Computed values

| Formula | Space group | System | Functional | Result | measured |
|---|---|---|---|---|---|
| Nb$_{2}$Ta$_{2}$S$_{5}$Se$_{3}$ | No. 156 | external pressure of 3 GPa | r2SCAN+D3(BJ) | lattice constant a 3.371 Å; lattice constant c 23.30 Å; density 6.842 g/cm³; mean distance to the nearest neighbour 2.487 Å | - |
| Fe5Pt4Pd | Pmmm | at 8 GPa | PBEsol | lattice constant a 2.653 Å; lattice constant b 3.672 Å; lattice constant c 13.27 Å; density 14.97 g/cm³; mean distance to the nearest neighbour 2.623 Å; shortest distance from Fe to its first shell of neighbours 2.616 Å | - |
| TaSiGe | No. 151 | uniaxial [0001] strain of -2.4% | r2SCAN | lattice constant a 4.898 Å; lattice constant c 6.489 Å; density 10.41 g/cm³; mean distance to the nearest neighbour 2.569 Å; shortest distance from Ge to its first shell of neighbours 2.556 Å; longest distance from Ge to its first shell of neighbours 2.898 Å | - |
| BeSiN$_{2}$ | No. 29 | - | r2SCAN | lattice constant a 4.983 Å; lattice constant b 5.884 Å; lattice constant c 4.678 Å; density 3.153 g/cm³; mean distance to the nearest neighbour 1.704 Å; shortest distance from Be to another atom 1.708 Å | BeSiN2 (wurtzite, P63mc): density 3.12 g/cm³ (pycnometric) |
| MgCd$_{3}$Zn$_{2}$S$_{6}$ | No. 156 | under biaxial strain of -1% in the (11$\bar{2}$0) plane | HSE06 | lattice constant a 4.005 Å; lattice constant c 19.62 Å; density 4.129 g/cm³; mean distance to the nearest neighbour 2.431 Å; shortest distance from Cd to its first shell of neighbours 2.505 Å; longest distance from Cd to its first shell of neighbours 2.537 Å | - |
| NaMg$_{2}$AlSeS$_{3}$ | No. 8 | under biaxial strain of -2% in the (010) plane | HSE06 | lattice constant a 8.332 Å; lattice constant b 8.759 Å; lattice constant c 6.502 Å; density 2.458 g/cm³; mean distance to the nearest neighbour 2.371 Å; shortest distance from Se to its first shell of neighbours 2.369 Å | - |
| Ga$_{2}$Al$_{2}$B$_{3}$As$_{7}$ | No. 160 | - | HSE06 | lattice constant a 3.734 Å; lattice constant c 65.17 Å; density 4.750 g/cm³; mean distance to the nearest neighbour 2.228 Å; shortest distance from As to its first shell of neighbours 2.065 Å; longest distance from As to its first shell of neighbours 2.465 Å | - |
| AgNCO | No. 11 | external pressure of 3 GPa | r2SCAN+D3(BJ) | lattice constant a 3.156 Å; lattice constant b 5.935 Å; lattice constant c 5.513 Å; density 4.837 g/cm³; mean distance to the nearest neighbour 1.426 Å; shortest distance from C to its first shell of neighbours 1.196 Å | AgNCO (P21/m): a = 5.474, b = 6.378, c = 3.417 Å (neutron powder diffraction, on the paper's own axes); AgNCO (P21/m) at ambient pressure: density 4 g/cm³ (cyanate) |
| Ta$_{5}$WMn$_{4}$ | No. 123 | external pressure of 6 GPa | r2SCAN | lattice constant a 3.057 Å; lattice constant c 15.39 Å; density 15.10 g/cm³; mean distance to the nearest neighbour 2.644 Å; shortest distance from Mn to its first shell of neighbours 2.632 Å; longest distance from Mn to its first shell of neighbours 2.639 Å | - |
| 3R-YCuO$_{2}$ | - | under biaxial strain of -2.4% in the (10$\bar{1}$0) plane | HSE06 | lattice constant a 3.553 Å; lattice constant c 16.71 Å; density 5.146 g/cm³; mean distance to the nearest neighbour 1.908 Å; shortest distance from O to its first shell of neighbours 1.796 Å; longest distance from O to its first shell of neighbours 1.796 Å | unstrained YCuO2 (delafossite, R-3m): a = 3.533, c = 17.136 Å |
| chalcopyrite-type CuPN$_{2}$ | - | - | HSE06 | lattice constant a 4.483 Å; lattice constant c 7.620 Å; density 5.315 g/cm³; mean distance to the nearest neighbour 1.757 Å; shortest distance from N to its first shell of neighbours 1.637 Å; longest distance from N to its first shell of neighbours 1.637 Å | a = 4.503, c = 7.616 Å (powder X-ray diffraction) |
| PtN$_{2}$O$_{2}$ | No. 166 | uniaxial [1$\bar{1}$00] strain of +2.4% | r2SCAN+D3(BJ) | lattice constant a 3.197 Å; density 6.249 g/cm³; mean distance to the nearest neighbour 1.667 Å; shortest distance from Pt to its first shell of neighbours 2.040 Å; longest distance from Pt to its first shell of neighbours 2.055 Å; mean transverse strain -0.774 % | - |